When rhombohedral CuNi3PdSc (R3m) is calculated with DFT (r2SCAN), the density is 8.445 g/cm³, the mean distance to the nearest neighbour is 2.516 Å, the lattice constant a is 4.762 Å, the lattice constant c is 11.74 Å, the mean distance from Ni to its 6 nearest neighbours is 2.385 Å and the mean distance from Cu to its 6 nearest neighbours is 2.392 Å.

When wolframite-type gallium niobate is calculated with DFT (r2SCAN), the volume is 10.6 Å³/atom. In experiments on GaNbO4 (C2), the volume is 12.59 Å³/atom (diffraction).

When P substituting for S (site 3 of 5) in Zr2Sn3S5Se5 (P3m1) (1 in 15) is calculated with DFT (LDA) (remark: doubtful: it includes the strain energy of another functional's geometry), the substitution energy is 2.52 eV.

We ran MACE-MPA-0 (machine-learned potential) on monoclinic AsRhTe (P2_1/c) and found that its bulk modulus is 111 GPa.

We ran MACE-MPA-0 (machine-learned potential) on LuYO4 (Cm) and found that its energy of formation is -3.16 eV/atom.

We ran DFT (PBEsol) on the (0001) surface of Fe7Co2 (P-3m1) (21.8 Å film) and found that its calculated band gap is 0.00 eV.

We ran DFT (r2SCAN) on a tetragonal Ge6MgRh4(001) slab (I-42m) (9.0 Å film) and found that its work function is 5.02 eV.

When a (010) film of RhCu5 (about 7 Å thick, with Ni for the outermost Cu) is calculated with DFT (r2SCAN), the net moment is 0.49 μB/atom.

We ran hybrid DFT (HSE06) on V_O⁰ in tetragonal aluminum monoxycarbide (P-4m2) (32-atom cell, from the pure elements) (remark: doubtful: it includes the strain energy of another functional's geometry) and found that its defect formation energy is 6.37 eV.

When monoclinic AlGaIn2Se6 (C2/c) is calculated with r2SCAN+D4+SOC (remark: doubtful: it includes the strain energy of another functional's geometry), the energy of formation is -0.72 eV/atom.

When cubic BRh6Ti2 (Fm-3m) is calculated with SCAN+rVV10, the density of states within about 0.4 eV of the Fermi level is 0.496 states/eV per atom.

We ran DFT (r2SCAN) on a (100) surface slab of Cu3Pd (about 7 Å thick, with Li for the outermost Cu) and found that its work function is 3.55 eV.